First-principles data

compound; space group; system; functional; remark; result; experiment
β-lithium orthotantalate; C2/c; at 2.5 GPa; revTPSS; -; computed smallest direct gap 4.711 eV; Li3TaO4 (C2/c) at ambient pressure: smallest direct gap 4.85 eV (diffuse reflectance)
triclinic C6H6N4O2; P-1; +3% biaxial strain in the (001) plane, other dimensions held; HSE06+D3; -; "computed smallest direct gap 4.104 eV; energy relative to the unstrained cell 1.351 meV/atom; mean in-plane stress, positive in tension 1.121 GPa"; -
tetragonal strontium thioaluminate (SrAl2S4); I422; on the lattice of BaAl2S4; WC; -; computed smallest direct gap 3.645 eV; -
beta-tellurium dioxide; -; at 8 GPa; rev-vdW-DF2; -; computed smallest direct gap 2.119 eV; TeO2 (Pbca) at ambient pressure: optical gap 3.7 eV (optical absorption)
cubic copper(I) nitride (Cu3N); Pm-3m; +1.6% biaxial strain in the (110) plane, other dimensions held; r²SCAN+D3(BJ)-ATM; -; computed smallest direct gap 0.864 eV; Cu3N (Pm-3m): smallest direct gap 1.79 eV (direct Tauc gap, N-rich film sputtered in pure N2 at 3.5 Pa, surface oxidised, transmission)
monoclinic C6H5ClN2O2; Pc; at 0.5 GPa; HSE06+D3(BJ); -; computed smallest direct gap 2.416 eV; -
monoclinic BiAs3Se6; P2_1/m; -; B3LYP; -; computed smallest direct gap 1.757 eV; -
triclinic C8H6CrSe4; P-1; -; DD-RSH-CAM; -; computed smallest direct gap 3.231 eV; -
monoclinic LiSeAsS; Cm; +0.5% biaxial strain in the (100) plane; SCAN; -; computed smallest direct gap 0.790 eV; -
trigonal CdMg5Se6; P3m1; -; GGA-PBEsol; -; computed smallest direct gap 1.657 eV; -
triclinic C6Al2Cl10N2S4; P-1; -; HSE06+D3; -; "computed smallest direct gap 1.514 eV; hole mass (harmonic mean over directions) 3.494 m_e"; -
monoclinic C7H8Cl2O4; C2; at 4 GPa; r²SCAN0; -; computed smallest direct gap 6.285 eV; -
tetragonal MgCdSe2; I-42d; -; HSE; -; computed smallest direct gap 2.505 eV; -
tetragonal NaHgPS4; I-4; -; WC; -; computed smallest direct gap 2.432 eV; -
rhombohedral YAgO2; R-3m; -; GGA-PBEsol; -; computed smallest direct gap 3.034 eV; -
monoclinic Pb2Cd4Se3Te3; Cm; at 1.5 GPa; HSE; -; "computed smallest direct gap 1.699 eV; hole mass (harmonic mean over directions) 0.687 m_e"; -
monoclinic Ba3SrPd2O6; C2; -; HSE; -; computed smallest direct gap 1.914 eV; -
trigonal Hf2TiS4Se2; P-3m1; -; HSE06+D3(BJ); doubtful; computed smallest direct gap 0.822 eV; -
Si6CSn4Ge; P1; at 4 GPa; r²SCAN; doubtful: the gap is so narrow that the bands may be crossed or inverted; computed smallest direct gap 0.083 eV; -
triclinic C6H3I2NSe3; P-1; -; rVV10; -; computed smallest direct gap 0.302 eV; -
monoclinic AgAuGa2O4; C2; -; MGGAC; -; computed smallest direct gap 1.682 eV; -
tetragonal SnHg3Se4; I-42m; -; r²SCAN; -; computed smallest direct gap 1.175 eV; -
rhombohedral AgScSeS; R3m; -; r²SCAN; -; computed smallest direct gap 1.895 eV; -
rhombohedral VS2H; R3m; on the lattice of TaS2H; HSE12s+SOC; -; computed smallest direct gap 1.740 eV; -